Calculated properties

We ran SevenNet-l3i5 (machine-learned potential) on Al4CoIr2Ni (I4mm, no. 107) (remark: doubtful: it relaxed to a cell whose proportions differ from the given one's by over 8%) and found that its volume is 13 Å^3/atom.

When wurtzite GaAs (P63mc) is calculated with MACE-MPA-0 (machine-learned potential), the volume is 24 Å^3/atom. When GaAs (F-43m) is measured, the volume is 22.59 Å³/atom (diffraction).